Simulation summary

Q: What does PBE+D3(BJ) give for the neutral Se self-interstitial (Se(i)) in 1T-titanium(IV) selenide (27-atom supercell, Ti-rich conditions)?
A: The defect formation enthalpy ΔHf is 4.3 eV.

Task: estimate the PBEsol result for the (11-20) surface of YCoO3 in R-3c (8.0 Å film).
Answer: electron affinity χ 5.2 eV

Task: estimate the PBE result for the (001) surface of MgTe in Fm-3m (9.0 Å film).
Answer: computed Eg^dir 1.245 eV
In the lab, bulk MgTe (F-43m) shows a band gap of 3.6 eV.

Task: estimate the PBE+D3(BJ) result for ordered GeAs0.5P0.5 in Cm.
Answer: cell length a 14.90 Å, b-axis lattice constant 3.757 Å, unit-cell edge length c 9.236 Å, ρ 4.895 g cm⁻³, nearest-neighbor distance averaged over all atoms 2.412 Å and lattice parameter β (conventional cell) 98.72 degrees